Computed values

NbLiS3 in #12 by GGA-PBEsol → mean first-shell distance at the S site 2.476 Å
Mo3WS3Te5 in #8 by SCAN (remark: doubtful: it includes the strain energy of another functional's geometry) → formation enthalpy -0.45 eV atom⁻¹
WMo3Si8 in C2/m, +1.6% biaxial strain in the (001) plane, other dimensions held by SevenNet-l3i5 (machine-learned potential) → E_strained − E_unstrained 9.773 meV atom⁻¹, mean in-plane stress σ∥ (positive = tensile) 6.928 GPa
anatase titania, under biaxial strain of +1.6% in the (100) plane, other dimensions fixed by B3LYP → calculated lowest direct band-gap energy E_dir 4.058 eV [measured: unstrained TiO2 (anatase, I41/amd): smallest direct gap = 3.98 eV (experiment quoted from earlier work)]
aluminium oxide in #60 by HSE06@PBE → calculated energy band gap 7.42 eV [measured: Al2O3 (hR10, R-3c): band gap = 8.7 eV (ceramic, >99% purity)]
MgCdPbGeO6 in R3 by GGA-PBEsol → volume 11.6 Å3/atom
ε-iron monosilicide, uniaxial [001] strain of +2.4% by revPBE → E_strained − E_unstrained 5.924 meV atom⁻¹, uniaxial normal stress (compression negative) 6.843 GPa
HZO in #65 by GW (G0W0 from PBE) → calculated lowest direct band-gap energy E_dir 5.286 eV
NbN in Fm-3m by PET-OMat-S (machine-learned potential) → longitudinal wave velocity of the polycrystalline aggregate 6.673 km s⁻¹, speed of sound (shear waves, polycrystal) 2.893 km s⁻¹, θD from the mean sound velocity 436.7 K [measured: Debye temperature = 363 K (calorimetric, heat capacity); NbN (hexagonal epsilon-NbN, P63/mmc): longitudinal speed of sound = 8.77 km/s (ceramic, 300 K, ultrasonic interferometry), transverse speed of sound = 4.91 km/s (ceramic, 300 K, ultrasonic interferometry)]
CuAu-ordered GaAlAs2 in P-4m2, +3% uniaxial strain along [100] by GW (G0W0 from PBE) → calculated energy band gap 1.56 eV
AuSbSSe in R3m by PBE+D4 → density of states N(E) averaged over approximately EF ± 0.2 eV 0.709 states/eV per atom, average Fermi velocity 4.113 10⁵ m/s
Si2GeSn in #156, uniaxial [11-20] strain of +0.8% by GFN1-xTB (tight binding) → E_strained − E_unstrained 0.332 meV atom⁻¹, uniaxial normal stress (compression negative) 0.575 GPa
MoSTe in R3m, -2.4% biaxial strain in the (0001) plane by rev-vdW-DF2 → E_strained − E_unstrained 16.47 meV atom⁻¹, mean in-plane stress σ∥ (positive = tensile) -5.248 GPa
NiCo2Si6 in #65 by GFN1-xTB (tight binding) → volume 14.0 Å3/atom
GaIn2P3 in #156 by MACE-MPA-0 (machine-learned potential) → volume 24.8 Å3/atom
AuAgBa2P2 in #187 by GGA-PBE → formation enthalpy -0.82 eV atom⁻¹
Pb3SnTi2O9 in Cmmm, at 4.5 GPa by PET-OMat-S (machine-learned potential) → volume 12.7 Å3/atom
Sn2NiPd in #31 by SCAN (remark: doubtful: it includes the strain energy of another functional's geometry) → formation enthalpy -0.33 eV atom⁻¹
VHf2N3 in #139 by MACE-MPA-0 (machine-learned potential) → bulk modulus B0 264 GPa
Sc2Mg3N4 in #15 by GGA-PBE → hole effective mass (harmonic mean over directions) 0.520 mₑ
cubic perovskite NbSrO3 in #221, under biaxial strain of +1.5% in the (110) plane by GGA-PBE → mass per unit volume 5.571 g/cm3, average nearest-neighbor distance 2.199 Å, smallest first-neighbour distance of strontium 2.834 Å, maximum distance from Sr to its first-shell neighbors 2.915 Å, strain component in the direction normal to (110) -1.304 %
NbTiCN in P3m1 by r²SCAN → calculated energy band gap 0.00 eV
chalcopyrite copper gallium selenide, [001] axis strained by +1%, remaining dimensions unchanged by GGA-PBEsol → frequency of the lowest Γ-point optical mode (negative values denote imaginary frequencies) 64.62 cm⁻¹
ZrHfS4 in #119 by GGA-PBEsol → isotropic shear modulus μ (Hill approximation) 28.07 GPa, Young's modulus E in the Hill approximation 72.53 GPa, elastic stiffness constant C11 226.6 GPa, elastic stiffness constant C12 35.44 GPa, elastic stiffness constant C13 23.15 GPa